DFT results

[r²SCAN] Ti3Ni2 (P-3m1) (remark: doubtful): lowest optical phonon at the zone centre (negative if imaginary) = 168.0 cm⁻¹
[GFN1-xTB (tight binding)] orthorhombic B₂NP (Amm2) (remark: doubtful): hole mass (harmonic mean over directions) = 0.399 m_e
[PET-OMat-S (machine-learned potential)] LiBaF3 (Pm-3m), +2% uniaxial strain along [001]: energy relative to the unstrained cell = 1.460 meV/atom, uniaxial stress, positive in tension = 1.757 GPa
[GGA-PBEsol] zinc blende SiGe: calculated band gap = 0.5 eV; vs experiment: Si0.5Ge0.5 (alloy, amorphous): optical gap = 1.43 eV (film, hydrogenated a-Si,Ge:H, about 50 at.% Ge, magnetron sputtered, Tauc plot)
[DFT-LDA] rock salt KI: volume = 40 Å³ per atom; vs experiment: volume = 43.78 Å³/atom (diffraction)
[WC] HfZr3N4 (P4/mmm): volume = 12 Å³ per atom
[WC] rhombohedral SiSn (R3̄m): density of states within about 0.2 eV of the Fermi level = 0.215 states/eV per atom, mean Fermi velocity = 4.593 10⁵ m/s
[DFT-LDA] CuAu-ordered GaInP₂ (P4̄m2), (001) biaxial strain, ε = -1%: electron effective mass = 0.09 electron masses; vs experiment: GaInP2 (alloy, F-43m): electron mass = 0.092 m_e (film, optically detected cyclotron resonance)